HISS predicts that the (100) face of Rh3GeBi2 [Cmc21, no. 36] (5.8 Å film) has an average DOS within approximately ±0.2 eV of the Fermi level of 0.483 states/eV per atom.
GGA-PBEsol predicts that neutral antisite cobalt on the copper sublattice in Co-Cu compound Co7Cu [Fm-3m, no. 225] (32-atom cell, Cu-rich) has an E_f of -0.63 eV.
HSE03 predicts that the (001) face of ReO3-type CaZrF6 (12.8 Å film) has an EA of 2.27 eV.
PBEsol+SOC predicts that Sc2NbPt9 [P4/mmm] has an average DOS within approximately ±0.4 eV of the Fermi level of 0.404 states/eV per atom.
r2SCAN+D3(BJ)+SOC gives Fr3As (francium arsenide) [P63/mmc, no. 194] an average DOS within approximately ±0.2 eV of the Fermi level of 0.583 states/eV per atom.
GGA-PBEsol gives silver incorporated on the palladium sublattice in Ba-Sr-Pd compound BaSr3Pd [Pm-3m, no. 221] (12.5% Ag) an average DOS within approximately ±0.4 eV of the Fermi level of 0.879 states/eV per atom.
PET-OMat-S (machine-learned potential) predicts that CaPb4Te2Se3 [Cm, no. 8] has a mean atomic volume of 31.6 Å3/atom.
PET-MAD-S 1.6 (machine-learned potential) predicts that sodium incorporated on the rubidium sublattice in RbKPdBr4 (rubidium potassium palladium bromide) [Pmmm, no. 47] (1 in 8) has a substitution energy E_sub of 0.80 eV.
GGA-PBEsol predicts that the (101) face of Hf-Mo-Ru compound Hf5MoRu4 [P4/mmm, no. 123] (6.3 Å film) has a work function Φ of 3.85 eV.
r²SCAN predicts that phosphorus incorporated on the sulfur sublattice in NaHS [R3m, no. 160] (1 in 12) has a total magnetization of the cell of 1 μB.
HSE gives the (001) face of Ti2GeO6 [C2/c, no. 15] (10.1 Å film) a calculated minimum direct band gap of 4.583 eV.
HSE gives a slab cut parallel to the (110) plane of Hf-Ta-Mn compound HfTa2Mn3 (about 9 Å thick, with Fe for the outermost Mn) a total magnetic moment per atom of 0.34 Bohr magnetons per atom.
MS-B86bl gives the (001) face of LaAs2 (lanthanum arsenide) [P21/c, no. 14] (15.2 Å film) an E_vac − E_VBM of 3.39 eV.
r2SCAN+D3(BJ) gives Mo2S2SeTe [C2/m, no. 12] a hole eff. mass (directional harmonic avg.) of 1.075 mₑ.
HSE gives TaNbRu [Fmm2] a mean atomic volume of 16.4 Å3/atom.
HSE12 predicts that Y2CN2O2 [P-3m1, no. 164] has a calculated minimum direct band gap of 5.588 eV.
vdW-DF-cx gives AlTe (aluminum telluride) [Fm-3m, no. 225] a mean atomic volume of 25.3 Å3/atom.
DD-r2SCANH gives a neutral Sc-on-Y antisite (7-fold site) in La2Y2Sc2O9 [Cm] (30-atom cell) a calculated widest gap in the density of states around E_F of 6.346 eV and a calculated HOMO-LUMO energy gap ΔE_HL of 6.346 eV.
GGA-PBEsol predicts that Se substituting for Sb (6-fold site) in InSb-IV [Cmcm] (1 in 12) (remark: doubtful) has an average DOS within approximately ±0.4 eV of the Fermi level of 0.367 states/eV per atom.
Experiment gives Sn2TiO4 (P42/mbc) an optical gap of 1.5 eV (roughly, the onset of the photovoltage, at an unstated temperature, by surface photovoltage spectroscopy, on a powder). DFT-LDA gives platinum incorporated on the tin sublattice in Sn2TiO4 (tin titanium oxide) [P42/mbc, no. 135] (1 in 8) a calculated widest gap in the density of states around E_F of 0.841 eV and a calculated HOMO-LUMO energy gap ΔE_HL of 0.188 eV.
GGA-PBEsol gives LaC8 (lanthanum carbide) [P6/mmm, no. 191] an incompressibility of 185 GPa.
HSE gives the (100) surface of SrYSe2F [P4/nmm] (6.1 Å film) an E_vac − E_VBM of 5.11 eV.
HSE gives the (11-20) surface of ZnWN2 [P63/mmc] (4.3 Å film) an E_vac − E_VBM of 4.36 eV.
rVV10 predicts that Ta3WSe8 (tantalum tungsten selenide) [Cm, no. 8] has an average DOS within approximately ±0.4 eV of the Fermi level of 0.501 states/eV per atom, a G_VRH of 27.64 GPa, a VRH-averaged elastic modulus E of 69.63 GPa and a VRH Poisson's ratio of 0.260.
r²SCAN gives the Mg-Pd-Cu compound MgPd2Cu [P4/mmm, no. 123] an average DOS within approximately ±0.4 eV of the Fermi level of 0.260 states/eV per atom.
r²SCAN predicts that the neutral cesium vacancy in CsRbMg2Sb2 (cesium rubidium magnesium antimonide) [P4mm, no. 99] (24-atom cell) has an average outward displacement of the defect's nearest neighbors of -0.043 angstrom and a max. displacement of host atoms of 0.150 angstrom.
GGA-PBEsol gives zirconium incorporated on the hafnium sublattice in Hf-W-Cr compound Hf2WCr3 [R-3m, no. 166] (25% Zr) an average DOS within approximately ±0.4 eV of the Fermi level of 0.683 states/eV per atom.
r²SCAN gives the (10-11) surface of Rh2AgSn4 [R-3m] (10.9 Å film) an average nearest-neighbor distance of 2.676 angstrom, a distance between the top and bottom atomic planes of the slab of 9.446 angstrom and a smallest interatomic separation of 2.612 angstrom.
HSE predicts that V substituting for Ti in tetragonal PbTiO3 [P4mm] (1 in 8) has a calculated widest gap in the density of states around E_F of 3.247 eV, a calculated HOMO-LUMO energy gap ΔE_HL of 3.247 eV, a total magnetization of the cell of 1 μB and a highest spin moment of any atom of 0.773 μB.
MACE-MPA-0 (machine-learned potential) gives Mg5Au4Ge (magnesium gold germanide) [P4/mmm, no. 123] a G_VRH of 22.31 GPa, a VRH-averaged elastic modulus E of 60.18 GPa, an elastic stiffness c11 of 85.65 GPa, an elastic stiffness c12 of 58.96 GPa, an elastic stiffness c13 of 59.19 GPa and an elastic stiffness c33 of 73.59 GPa.
HSE predicts that Zn2VO4 [C2/m] (remark: doubtful) has a calculated band gap of 2.75 eV.
r2SCAN+D3(BJ)+SOC gives the (110) face of Mg-Y-Cu compound Mg2Y2Cu [Ibam, no. 72] (11.5 Å film) a work function Φ of 3.39 eV.